At the G₀W₀@r²SCAN level, In2 O16 Rb2 Te6 [P-1, #2] (geometry optimized with r2SCAN) shows a computed min. direct gap of 5.22 eV.

At the r²SCAN, corrected for spin-orbit coupling level, rock-salt barium telluride [Fm-3m, #225] shows a computed min. direct gap of 2.10 eV.

According to HSEsol, chalcopyrite silver aluminum telluride has a computed min. direct gap of 2.09 eV. As measured, it has a band gap of 2.35 eV (chalcopyrite).

At the B3LYP level, 2H-SnS2 [P-3m1] (remark: it relaxed far from the starting structure) shows a computed min. direct gap of 2.99 eV. Measurements on SnS2 (P-3m1) find a smallest direct gap of 2.88 eV (CdI2 type, single crystal, forbidden direct transitions, optical absorption).

At the LC-ωPBE level, ErBiW2O9 [Pnma] (on the r2SCAN structure) (remark: 4f levels left out) shows a computed min. direct gap of 9.57 eV.

At the DD-RSH-CAM with spin-orbit coupling level, orthorhombic perovskite strontium hafnate [Pnma, #62] (geometry optimized with r2SCAN) shows a computed min. direct gap of 7.21 eV. Experiment gives SrHfO3 (Pnma) a band gap of 6.1 eV (film, spectroscopic ellipsometry).

At the HSE06+D3 level, NaClO3 [P213] shows a computed min. direct gap of 7.67 eV.

According to evGW0, Mg2Si [Fm-3m] (on the r2SCAN structure) has a computed min. direct gap of 2.70 eV. Experiment gives it a smallest direct gap of 2.17 eV.

According to QSGW, Ba3MgTa2O9 [P-3m1] (on the r2SCAN structure) has a computed min. direct gap of 6.83 eV.

At the B3LYP level, HgIn2Te4 [I-42m] (on the r2SCAN+rVV10 structure) shows a computed min. direct gap of 1.45 eV. As measured, it has a band gap of 0.9 eV (defect stannite, single crystal, 300 K, direct, E perpendicular to c, electroreflectance).

According to PBE0, InBr [Cmcm] has a computed min. direct gap of 2.61 eV. As measured, InBr (Cmcm) has a smallest direct gap of 2.33 eV (2 K, polarised reflection).

According to HSE06 with spin-orbit coupling, tetragonal TlS [I4/mcm] (on the r2SCAN+rVV10 structure) has a computed min. direct gap of 1.24 eV. When TlS (TlS II, α-NaFeO2 type, R-3m) is measured, the optical gap is 1.0 eV (298 K, high-pressure phase retained at ambient pressure, uncertainty 0.1 eV, optical absorption).

At the DD-RSH-CAM with spin-orbit coupling level, B5 Ba1 K1 O9 [P2_1/c, #14] (geometry optimized with r2SCAN) shows a computed min. direct gap of 9.50 eV.

At the G₀W₀@r²SCAN level, defect chalcopyrite ZnGa2S4 [I-4] (on the r2SCAN structure) shows a computed min. direct gap of 4.01 eV.

According to PBE0, Cd1 I6 Tl4 [P4/mnc, #128] (r2SCAN+rVV10 optimized structure) has a computed min. direct gap of 3.23 eV. In the lab, Cd1 I6 Tl4 (P4/mnc) shows a band gap of 2.8 eV (direct).

At the r²SCANh level, Cd4As2Br3 [Pa-3] shows a computed min. direct gap of 1.97 eV.